First-principles data

Pb2CGe (R3m), (11-20) slab, 4.1 Å film by GGA-PBE => electron affinity (EA) 3.93 eV
ordered W0.5Mo0.5 (Cmmm), Nb at the Mo position, 12.5% Nb by GGA-PBEsol => cell parameter a 3.149 Å, unit-cell parameter b 4.450 Å, unit cell dimension c 4.452 Å, ⟨d_NN⟩ (dopant site, 8-fold coordination) 2.738 Å, per-atom volume change ΔV/V_0 0.680 %
Cd2SeTe (R3m), (11-20) surface, 8.9 Å film by GGA-PBEsol => average nearest-neighbor distance 2.635 Å, extent of the slab's atomic coordinates along the surface normal 7.467 Å, smallest interatomic separation 2.579 Å
Cs2PtIBr3 (Amm2), Se substituting for I, 1 in 4 by GGA-PBEsol => cell parameter a 4.904 Å, unit-cell parameter b 11.24 Å, unit cell dimension c 10.69 Å, average distance from the impurity site to its closest neighbour 2.342 Å, per-atom volume change ΔV/V_0 -0.415 %
NbTaO5 (Pm), neutral missing Ta atom, 28-atom cell, from the pure elements by GGA-PBEsol => energy of formation 17.36 eV
CuCo (P-6m2), (11-20) slab, 7.4 Å film by GGA-PBEsol => density of states within about 0.2 eV of the Fermi energy 1.111 states/eV per atom, largest on-site spin moment 1.789 μ_B
beta-nickel(II) sulfide, (11-20) slab, 18.8 Å film by optB86b-vdW (remark: doubtful: it includes the strain energy of another functional's geometry) => surface energy γ 0.91 J/m2
antifluorite Be2B (Fm-3m), (111) surface, 7.9 Å film by r2SCAN+D3(BJ) => work function 4.14 eV
ordered Mg0.5Zn0.125Cd0.375Te (R3m) by GGA-PBEsol => E_form -0.60 eV per atom
WTaN2 (Imm2), (100) slab, 5.8 Å film by GGA-PBEsol => density of states within about 0.2 eV of the Fermi energy 0.620 states/eV per atom
Cu6Ag (C2/m), (001) slab, 5.7 Å film by DFT-LDA => computed bandgap 0.00 eV
ordered Cd0.4Hg0.6Se0.4Te0.6 (Imm2) by Stillinger-Weber (force field) => lowest ω_opt(Γ) (< 0 if imaginary) 34.72 1/cm
CdI2-type platinum diselenide, sheet, 2 layers by r2SCAN meta-GGA => electron affinity (EA) 4.69 eV
SnHfGe2Si4O16 (C2) by GGA-PBE => electron effective mass 0.75 m0
hexagonal close-packed palladium, (0001) slab, 11.4 Å film by DFT-LDA => density of states within about 0.2 eV of the Fermi energy 2.321 states/eV per atom
VTiSiGe (Pm), Zn at the Ge position, under -0.8% of biaxial strain in the (010) plane (on the ordered crystal's own axes), 1 in 6 by r2SCAN meta-GGA => density of states within about 0.4 eV of the Fermi energy 0.612 states/eV per atom
Al2In4N5P (Cm) by DFT-LDA => density of states within about 0.4 eV of the Fermi energy 0.064 states/eV per atom
high-temperature clinoenstatite (MgSiO3) (C2/c), (001) surface, 9.9 Å film by PBEsol+D3(BJ) (remark: doubtful: it includes the strain energy of another functional's geometry) => surface energy γ 1.50 J/m2
VWSe2S2, sheet by r2SCAN meta-GGA => E_form -0.81 eV per atom
ordered Ta0.5Nb0.5C (P4/mmm), (110) slab, 8.9 Å film by GGA-PBE => work function 3.53 eV
zinc-blende ZnS (F-43m), (110) slab, 15.2 Å film by GGA-PBEsol => computed bandgap 2.28 eV; vs lab value: bulk ZnS (zincblende, F-43m): band gap = 3.8 eV (direct)
CoIrGeSi (P21), (100) slab, 4.6 Å film by GGA-PBEsol => surface energy γ 1.43 J/m2
ordered AlSe0.75S0.25 (P3m1), Cd at the Al position (site 1 of 4), 1 in 16 by HSE06 hybrid DFT => computed largest eigenvalue gap in the neighborhood of the Fermi level 1.450 eV, computed gap between the highest occupied and lowest unoccupied levels 0.000 eV, total spin moment per cell 0.973 μ_B, largest on-site spin moment 0.082 μ_B
Ni3Pt2Co (C2/m), (100) slab, 12.8 Å film by GGA-PBE => density of states within about 0.2 eV of the Fermi energy 1.393 states/eV per atom, spin polarization near the Fermi level -69.69 %, largest on-site spin moment 1.969 μ_B
Ti3CN2 (P21/m) by MACE-MPA-0 (machine-learned potential) => bulk modulus K 276 GPa
Cs3OI (P63/mmc) by GGA-PBE (remark: doubtful) => harmonic average of the effective mass of holes over crystal directions 2.885 m0
Sn3ZrSe8 (P-3m1), I at the Se position (next to 3 Sn), 12.5% I by DFT-LDA => computed largest eigenvalue gap in the neighborhood of the Fermi level 0.437 eV, computed gap between the highest occupied and lowest unoccupied levels 0.000 eV
lithium niobate (LiNbO3) (C2/m) by GGA-PBEsol => V/N 11.9 Å³/atom; vs lab value: LiNbO3 (R3c): volume = 10.62 Å³/atom (diffraction)
Sn3Se2Te (P-3m1), (11-20) slab, 8.7 Å film by HSE06@PBE => computed minimum vertical band gap 1.251 eV
WGe (P213), (001) slab, 5.0 Å film by GGA-PBE => surface energy γ 1.45 J/m2
CrMoO4 (Cmmm), (100) slab, 9.7 Å film by PET-OMat-S (machine-learned potential) (remark: not the ground state) => surface energy γ 1.85 J/m2
MnCdCl4 (C2/m) by rev-vdW-DF2 => E_form -1.19 eV per atom